{"formula": "cubic La2O3", "sg": "Ia-3", "xc": "DFT-r2SCAN", "static permittivity": 17.3, "experiment": "La2O3 (Ia-3): static permittivity = 17 (film, electrical measurement)"}
{"formula": "Cs2Sn2O3", "sg": "Pnma", "xc": "r2SCAN and r2SCAN+rVV10", "static permittivity": 7.6}
{"formula": "Ga2GeSe", "sg": "I-42d, no. 122", "xc": "DFT-r2SCAN", "static permittivity": 15.9}
{"formula": "Tb2O2S", "sg": "P-3m1, no. 164", "xc": "DFT-r2SCAN", "static permittivity": 13.0}
{"formula": "Pt3Ca2O8", "sg": "R-3m, no. 166", "xc": "DFT-r2SCAN", "static permittivity": 8.8}
{"formula": "MgFeGe2O6", "sg": "C2/c", "xc": "r2SCAN+U and HSE06", "static permittivity": 8.5}
{"formula": "Cs2B12Br12", "sg": "R-3", "xc": "r2SCAN and r2SCAN+rVV10", "static permittivity": 4.2}
{"formula": "InCuSrS3", "sg": "P21/m, no. 11", "xc": "DFT-r2SCAN", "static permittivity": 16.4}
{"formula": "TaCa2N3", "sg": "Cmc21, no. 36", "xc": "DFT-r2SCAN", "static permittivity": 10.5}
{"formula": "GaAs3O9", "sg": "Cc, no. 9", "xc": "DFT-r2SCAN", "static permittivity": 7.3}
{"formula": "ordered Hg0.5Zn0.5Te", "sg": "Pmc21, no. 26", "xc": "r2SCAN and r2SCAN+rVV10", "static permittivity": 14.5}
{"formula": "Ta2MgO6", "sg": "P321, no. 150", "xc": "DFT-r2SCAN", "static permittivity": 34.1, "experiment": "Ta2MgO6 (P42/mnm): static permittivity = 28 (ceramic, 298 K)"}
{"formula": "Fe2BaOS2", "sg": "Pmmn, no. 59", "xc": "r2SCAN and HSE06", "static permittivity": 13.2}
{"formula": "MnTi2O5", "sg": "Cmcm", "xc": "r2SCAN+U and HSE06", "static permittivity": 23.6}
{"formula": "Hf2TiO6", "sg": "P42/mnm", "xc": "DFT-r2SCAN", "static permittivity": 49.5}
{"formula": "Ag2ScAlTe4", "sg": "I-4", "xc": "r2SCAN and r2SCAN+rVV10", "static permittivity": 9.9}
{"formula": "CuSbTeO6", "sg": "P-31c, no. 163", "xc": "PBEsol+U", "static permittivity": 16.1}
{"formula": "Ni3TeO6", "sg": "R3", "xc": "r2SCAN+U and HSE06", "static permittivity": 9.4, "experiment": "static permittivity = 11 (radio-frequency dielectric measurement)"}
{"formula": "In(TeO3)F", "sg": "P21/c", "xc": "r2SCAN and r2SCAN+rVV10", "static permittivity": 10.9}
{"formula": "Ta4SrO11", "sg": "P6322, no. 182", "xc": "DFT-r2SCAN", "static permittivity": 39.9}
{"formula": "SnBaSeS", "sg": "P63mc, no. 186", "xc": "r2SCAN and r2SCAN+rVV10", "static permittivity": 20.4}
{"formula": "SeS", "sg": "P212121", "xc": "r2SCAN and r2SCAN+rVV10", "static permittivity": 6.8}
{"formula": "Ni(H2PO4)2·2H2O", "sg": "P21/c", "xc": "r2SCAN+U+rVV10 and HSE06", "static permittivity": 5.0}
{"formula": "Mo2BiAgO8", "sg": "I-4, no. 82", "xc": "DFT-r2SCAN", "static permittivity": 67.1, "experiment": "Mo2BiAgO8 (alloy, I41/a): static permittivity = 30 (microwave dielectric measurement)"}
{"formula": "cubic Cr3B7O13Cl", "xc": "r2SCAN+U and HSE06", "static permittivity": 14.1}
{"formula": "AuTeI", "sg": "P21/c", "xc": "r2SCAN and r2SCAN+rVV10", "static permittivity": 15.3}
{"formula": "BaCaAg2P2", "sg": "P-3m1", "xc": "DFT-r2SCAN", "static permittivity": 28.5}
{"formula": "In4CuAg3Te8", "sg": "P-4, no. 81", "xc": "r2SCAN and r2SCAN+rVV10", "static permittivity": 12.8}
{"formula": "ordered In0.5Ga0.25Al0.25Te", "sg": "C2, no. 5", "xc": "r2SCAN and r2SCAN+rVV10", "static permittivity": 23.6}
{"formula": "Rb2PdI2Br4", "sg": "I4/mmm", "xc": "r2SCAN and r2SCAN+rVV10", "static permittivity": 24.8}
{"formula": "orthorhombic NiSe2", "xc": "r2SCAN and PBEsol+U", "static permittivity": 19.2}
{"formula": "KSbF4", "sg": "Pmmn, no. 59", "xc": "DFT-r2SCAN", "static permittivity": 9.0}